Crystal	Space group	Case	Functional	Result	experiment
CoLi2Ge	F-43m	-	r²SCAN	calculated density 4.70 g/cm³; cohesive energy (E_coh) 3.11 eV/atom; DOS at the Fermi level 0.32 per eV per atom	-
ordered Mg0.25Cd0.75S	Pmn21	-	r²SCAN	average volume per atom 25 Å³/atom	-
HfLiCsO3	Cmcm	-	HSE	calculated band gap 6.0 eV	-
wurtzite magnesium telluride	P63mc	metal: Mg	r2SCAN+rVV10	reduction potential vs. Mg 0.00 V; Mg capacity of the first reduction step 0 mAh/g; oxidation potential vs. Mg metal 0.99 V; Qox (first step, Mg extraction) 176 mAh/g	-
C3HS5Br	P1	-	r2SCAN+D4	average volume per atom 19 Å³/atom	-
Fe2ThCAs	Cmcm	-	r²SCAN	largest atomic magnetic moment 2.41 μ_B; magnetization 0.00 T; magnitude of the spin polarization at the Fermi level 0.0 %; energy gain of the FM state over the most stable alternative spin configuration -131 meV per magnetic atom	-
Ta2Sr4O9	P321	-	HSE	net magnetic moment μ 0.0 μB per atom	-
copper(I) ferrite	Cc	-	r2SCANh	calculated band gap 1.3 eV	CuFeO2 (R-3m): band gap = 1.15 eV (optical)